{"compound": "YAg8", "space_group": "I4/mmm", "system": "(101) surface, 7.6 Å film", "method": "LDA", "remark": "doubtful", "density of states within about 0.2 eV of the Fermi energy [states/eV per atom]": 0.500}
{"compound": "wurtzite-stannite Ag2HgSnSe4", "method": "PBEsol", "V/N [A^3/atom]": 27.4, "experiment": "volume 27.13 Å³/atom (diffraction)"}
{"compound": "Sc2Ir6B", "space_group": "Fm-3m", "method": "optB88-vdW", "calculated bandgap energy [eV]": 0.00}
{"compound": "SrPdF6", "space_group": "R-3m", "system": "(11-20) surface, 3.6 Å film", "method": "r2SCAN", "surface energy [J/m²]": 0.27}
{"compound": "Sc3Zn2Ga", "space_group": "P4/mmm", "method": "WC", "density of states within about 0.4 eV of the Fermi energy [states/eV per atom]": 0.732}
{"compound": "Hf4ZrSe10", "space_group": "C2/m", "system": "sheet, 1 layer", "method": "HISS", "electron affinity (EA) [eV]": 4.86}
{"compound": "Fe5Rh", "space_group": "C2/m, no. 12", "system": "(100)-oriented surface, 12.9 Å slab", "method": "HSE06", "remark": "doubtful: it includes the strain energy of another functional's geometry", "surface energy [J/m²]": 2.00}
{"compound": "SrCu3", "space_group": "R-3m, no. 166", "system": "(11-20)-oriented surface, 8.3 Å slab", "method": "N12-SX", "calculated bandgap energy [eV]": 0.00}
{"compound": "K3Na2I5", "space_group": "Immm, no. 71", "system": "(100)-oriented surface, 9.5 Å slab", "method": "HSE12s", "electron affinity (EA) [eV]": 1.88}
{"compound": "NaIBr3", "space_group": "P-1, no. 2", "method": "PET-OMat-S (machine-learned potential)", "GH [GPa]": 3.25, "modulus of elasticity (Hill average) [GPa]": 8.61, "VRH Poisson's ratio": 0.323, "vL (polycrystal) [km/s]": 1.910, "S-wave velocity of the polycrystalline material [km/s]": 0.977, "Debye temperature from elastic wave velocities [K]": 96.96}
{"compound": "Fe4CoSi", "system": "(101) surface slab, roughly 11 angstroms thick, using the ordered phase's crystallographic axes", "method": "PBEsol+DMFT", "largest long-lived d-shell local moment in the paramagnetic state [Bohr magnetons]": 2.728, "largest instantaneous d-shell moment m_inst [Bohr magnetons]": 2.883}
{"compound": "ThPd2Ge2", "space_group": "I4/mmm, no. 139", "method": "MACE-MPA-0 (machine-learned potential)", "V/N [A^3/atom]": 19.1}
{"compound": "Mn4CuAl5", "space_group": "P4/mmm, no. 123", "method": "MACE-MPA-0 (machine-learned potential)", "formation energy per atom [eV atom⁻¹]": -0.28}
{"compound": "Sc3Pd2", "space_group": "P4/mmm, no. 123", "system": "(110)-oriented surface, 9.2 Å slab", "method": "SevenNet-0 (machine-learned potential)", "surface energy [J/m²]": 0.91}
{"compound": "In2Al2NAs3", "space_group": "Amm2, no. 38", "system": "neutral Al vacancy, relative to the pure elements, supercell of 32 atoms", "method": "r2SCAN", "formation energy E_f [eV]": 3.64}
{"compound": "NbFe4B2", "space_group": "Cmmm, no. 65", "system": "(100)-oriented surface, 8.4 Å slab", "method": "PBEsol", "net magnetization [μB per atom]": 0.55}